trigonal PbBiAs in No. 156 by r2SCAN+rVV10 → net magnetic moment μ 0.00 μB per atom
rhombohedral Cs₂KAl₃F₁₂ in No. 166 by r2SCAN, of the electrons alone, at long wavelengths → index of refraction 1.427, birefringence 0.000
tetragonal HgB₂Se₄ in No. 82 by r²SCAN → E_f -0.16 eV/atom
tetragonal PbTiO₃ in No. 99, temperature: 300, bands: hse06, carriers: holes, doping: 19 by phonons at Γ and the response to a field (r2SCAN+rVV10) → static dielectric constant used in AMSET 68.9, effective polar optical phonon energy ħω_po 62 meV
tetragonal Ca₂Ge₂Bi in No. 127 by linear response in PBEsol → λe-ph 0.30
rhombohedral Li₂Mg₂In in No. 160 by r2SCAN, from the optical spectrum → plasma frequency ωp of the free electrons 5.63 eV
tetragonal KAgPb₃ in No. 107 by DFT-LDA → E_f -0.10 eV/atom
trigonal CdSb₂O₆ in No. 162 by G0W0 with spin-orbit coupling → computed VBM–CBM gap 4.10 eV; vs expt.: band gap = 3.48 eV (powder, diffuse reflectance)
monoclinic La₂NiMnO₆ in No. 14 by r2SCAN+U, averaged at 300 K → average effective mass of holes 1.02 m₀
tetragonal TaGaAl₂ in No. 139 by r²SCAN → volume per atom 15.6 Å³ per atom
titanite-type CaAlTaO₅ by at 0 K, the Pockels tensor → largest clamped electro-optic coefficient 0.00 pm/V, largest clamped electro-optic figure of merit n³r/ε with ε along the field 0.00 pm/V, n³r^S in the optimum orientation 0.0 pm/V
cubic URu₃C in No. 221, wavelength: 633, thickness: 10 by PBEsol, for the best-conducting or the mean polarisation (remark: above a zero of ε1 at 1.36 eV that is too damped to count) → ħω_p of the lowest plasmon (most conductive polarisation or polarisation average) 12.61 eV
delafossite CuGaO₂, gap: HSE06, wavelength: 589, thickness: 500 by r2SCAN with independent particles and HSE06's gap, where absorption reaches 1 per μm (remark: by direct transitions alone, 2.00 eV above the indirect gap) → threshold energy hν for an absorption coefficient of 1 per micron 4.45 eV
KNa2NiSi3 in Cmcm by r2SCAN+rVV10 → computed VBM–CBM gap 0.00 eV
rhombohedral SrTeO₃ in No. 161 by r²SCAN → volume per atom 17.7 Å³ per atom; vs expt.: SrTeO3 (C2): volume = 17.89 Å³/atom (295 K, diffraction)
hexagonal SiP₂O₇ in No. 176 by r²SCAN → low-frequency dielectric constant 5.8
monoclinic CrSiP in No. 12 by r²SCAN (remark: the magnetic order is undecided) → net magnetic moment μ 0.15 μB per atom
ZnIn2Se4 in Amm2 by optB86b-vdW → computed VBM–CBM gap 0.06 eV; vs expt.: ZnIn2Se4 (defect chalcopyrite, I-4): band gap = 1.82 eV (photoelectric)
matlockite-type BaHCl by vdW-DF-cx → net magnetic moment μ 0.00 μB per atom
orthorhombic ZrGe in No. 63 by r²SCAN → volume per atom 18.8 Å³ per atom
orthorhombic Lu₃FeN₄ in No. 47 by r²SCAN → ρ_calc 10.79 g/cm3, cohesive energy (E_coh) 6.15 eV/atom, total density of states (TDOS) at EF 0.011 per eV per atom
orthorhombic Bi(CO₃)F in No. 43 by HSE → E_f -1.54 eV/atom
orthorhombic Tl₂Ni₂VS₄ in No. 21 by GGA-PBEsol (remark: the magnetic order is undecided) → maximum local magnetic moment 0.24 μB, magnetisation μ0M 0.05 T, magnitude of the spin polarisation P at the Fermi energy 49 %, energy of the lowest non-ferromagnetic order relative to the ferromagnetic state 0.0 meV per magnetic atom
antiperovskite Mn₃CuN by r2SCAN, from the Fermi surface → mean plasma frequency 3.21 eV
rhombohedral Sn₃(PO₄)F₃ in No. 146 by r2SCAN, for one domain at 0 K → abs(d33) 16.8 pC/N
hexagonal Pd₃PbBi in No. 187 by r2SCAN+rVV10 → width of the photon-energy range with indefinite permittivity 0.00 eV, chroma C* 4, L* value 81, CIELAB a* -2, b* value 4, minimum principal-axis plasma energy ħω_p,min 4.72 eV
1212-phase TlBa₂CaCu₂O₇ by r2SCAN+rVV10 → maximum plasma frequency over all directions 2.94 eV, ħω_p,max − ħω_p,min 2.33 eV
monoclinic AgSb₂Se₃Br in No. 11 by r2SCAN+rVV10 → E_f -0.32 eV/atom
CaSc2GaC in P4/mmm by r²SCAN → width of the photon-energy range with indefinite permittivity 0.00 eV, chroma C* 9, L* value 73, CIELAB a* 2, b* value -9, minimum principal-axis plasma energy ħω_p,min 1.29 eV
ScIn4N5 in Cmc21 by r²SCAN → ρ_calc 6.22 g/cm3, E_compound − E_competing phases 62 meV/atom, cohesive energy (E_coh) 4.21 eV/atom
orthorhombic Ca₃IrC₄ in No. 71 by r²SCAN → highest Γ-point phonon frequency without LO–TO splitting 1405 cm-1, min. optical phonon freq. -190 cm-1
monoclinic HgSb₂S₄ in No. 12 by r²SCAN (remark: without LO-TO splitting) → maximum zone-center phonon frequency (no LO-TO splitting) 355 cm-1